Computed values

Within GGA-PBE, cubic Laves phase Be₂Ti (pressurized to 9 GPa) is found to have a volume of 10 Å3/atom. PtNi3Si4 in R3 (at 3 GPa) was studied in LDA, where its volume equals 12 Å3/atom. Ni₃CuIn₂ in P6̄m2 was studied in PET-OMat-S (machine-learned potential), where its volume equals 14 Å3/atom. Experiment gives unstrained LaZn (Pm-3m) a volume of 26.37 Å³/atom (diffraction). B2 LaZn (-1% (111) biaxial strain) was studied in LDA, where its volume equals 24 Å3/atom. Within r²SCAN, YSc₄GaN₆ in Cmmm (-0.8% (010) biaxial strain) is found to have a volume of 12 Å3/atom. TiNbC2 in R-3m was studied in GGA-PBEsol, where its volume equals 11 Å3/atom. Within GGA-PBE, PbFe2SnO6 in P4/mmm is found to have a volume of 11 Å3/atom. Sn₃GeO₈ in Pmm2 was studied in MACE-MPA-0 (machine-learned potential), where its volume equals 12 Å3/atom. Fe₃Ni₃Se₈ in C2/m (-4.5% (001) biaxial strain) was studied in MACE-MPA-0 (machine-learned potential), where its volume equals 16 Å3/atom. Within PET-OMat-S (machine-learned potential), TaW₄ in C2/m is found to have a volume of 17 Å3/atom. When FeNbO4 (P2/c) is measured, the volume is 10.82 Å³/atom (diffraction). Within r²SCAN, monoclinic ferric niobate in P2/c (remark: not the ground state) is found to have a volume of 11 Å3/atom. Within GGA-PBE, HfTiGeSi₃ in C2 (-0.8% (010) biaxial strain) is found to have a volume of 16 Å3/atom. Ga₅As₃Sb₂ in R3m (+2.4% (112̄0) biaxial strain) was studied in r²SCAN, where its volume equals 26 Å3/atom. Li₂GaBO₄ in C2/m was studied in GGA-PBEsol, where its volume equals 10 Å3/atom. In the lab, SrZrO3 (Pnma) at ambient pressure shows a volume of 13.79 Å³/atom (diffraction). cubic perovskite strontium zirconium trioxide (pressurized to 5 GPa) was studied in rigid-ion Morse (force field), where its volume equals 14 Å3/atom. Within MACE-MPA-0 (machine-learned potential), Sr₂HfZrO₆ in Pmm2 is found to have a volume of 15 Å3/atom. Within PBE+U, GdMn₄B₄ in P4₂/nmc is found to have a volume of 10 Å3/atom. When unstrained Re3B (Cmcm) is measured, the volume is 12.21 Å³/atom (diffraction). Re₃B in Cmcm (uniaxial [100] strain of +2%) was studied in PET-OMat-S (machine-learned potential), where its volume equals 13 Å3/atom. Ga₂Sb₂Se₃Te₃ in C2/m was studied in MACE-MPA-0 (machine-learned potential), where its volume equals 30 Å3/atom. Experimentally, Sc2O3 (Ia-3) has a volume of 11.80 Å³/atom (diffraction). Sc2O3 in Pna21 was studied in GGA-PBEsol, where its volume equals 12 Å3/atom. Within LDA, Ni₃GeSi₂ in Pm (uniaxial [001] strain of +1%) is found to have a volume of 11 Å3/atom. NbW₃S₇Se in Pm (-1% (001) biaxial strain) was studied in LDA, where its volume equals 17 Å3/atom. As measured, YF3 (Pnma) has a volume of 11.96 Å³/atom (diffraction). Within LDA, YF₃ (yttrium(III) fluoride) in Immm is found to have a volume of 14 Å3/atom. Within GGA-PBEsol, SnHgSeTe in R3m is found to have a volume of 26 Å3/atom. Ti6CN5 in P2/m (-3% uniaxial strain along [010]) was studied in MACE-MPA-0 (machine-learned potential), where its volume equals 9 Å3/atom. Ta3WVC5 in R3m was studied in GGA-PBE, where its volume equals 11 Å3/atom. Within LDA, OsO3 in Pm-3m is found to have a volume of 13 Å3/atom. As measured, LaSe (Fm-3m) has a volume of 27.82 Å³/atom (diffraction). NaCl-type lanthanum monoselenide was studied in r²SCAN, where its volume equals 28 Å3/atom. Within PET-OMAD-S (machine-learned potential), Ag₆ZnSn in Pmm2 (-1.2% (100) biaxial strain) is found to have a volume of 17 Å3/atom. In experiments on La (Fm-3m) at ambient pressure, the volume is 37.03 Å³/atom (diffraction). La (lanthanum metal) in Im3̄m (pressurized to 1 GPa) was studied in LDA, where its volume equals 33 Å3/atom. CrFeHgZn in P4mm (at 2 GPa) was studied in GGA-PBEsol (remark: not the ground state), where its volume equals 14 Å3/atom. Si7C in P-43m (+1.6% biaxial strain in the (111) plane) was studied in GFN1-xTB (tight binding), where its volume equals 19 Å3/atom.